Simulation summary

We ran RPA on LaRu4P12 (Im-3) (on the r2SCAN structure) and found that its bulk elastic modulus is 177 GPa. When LaRu4P12 (Im-3) is measured, the bulk modulus is 172 GPa (filled skutterudite). We ran optB86b-vdW on rock salt hafnium(III) nitride (Fm-3m) and found that its P-wave velocity is 6.00 km/s, its transverse sound velocity vt is 3.40 km/s and its Debye temperature is 490 K. As measured, it has a Debye temperature of 421 K (B1, calorimetric, computed per mole of metal atoms only, low-temperature specific heat). We ran B3LYP on cuprous hydride (P6₃mc) and found that its computed energy gap is 1.90 eV. We ran DFT-r2SCAN on CdMoTeO6 (P-421m) and found that its ΔEf is -1.64 eV/atom. When Pt2B (P63/mmc) is calculated with optB86b-vdW, the net spin moment is 0.00 μ_B/atom. We ran r2SCANh on beta-dipotassium sulfate (remark: the highest polar mode's) and found that its TO phonon frequency at Γ is 1186 cm-1. When AlSb (F-43m) is calculated with r2SCAN+rVV10, the volume is 29.2 A^3/atom. As measured, it has a volume of 28.86 Å³/atom (diffraction). We ran HSEsol on NiTa2O6 (P42/mnm) (remark: of the electrons alone, at long wavelengths) and found that its refractive index n is 2.20 and its refractive index anisotropy (Δn) is 0.105. We ran MS2 on olivine-type beryllium aluminium oxide and found that its ΔEf is -3.09 eV/atom. In experiments on BeAl2O4 (Pnma), the formation enthalpy is -2301 kJ/mol (298 K, Kubaschewski's thermochemical tables). We ran PBE0 on Cs2AgSbCl6 double perovskite (Fm-3m) (on the r2SCAN+rVV10 structure) and found that its computed smallest direct band-gap energy Eg,dir is 3.93 eV. When ZrB12 (Fm-3m) is calculated with DFT-HSE06, the volume is 7.7 A^3/atom. Experiment gives it a volume of 7.81 Å³/atom (140 K, diffraction). We ran r2SCAN+U with independent particles and HSE06's gap on MgFe2O4 (Imma) (on the r2SCAN+U structure) and found that its high-frequency dielectric constant is 4.44.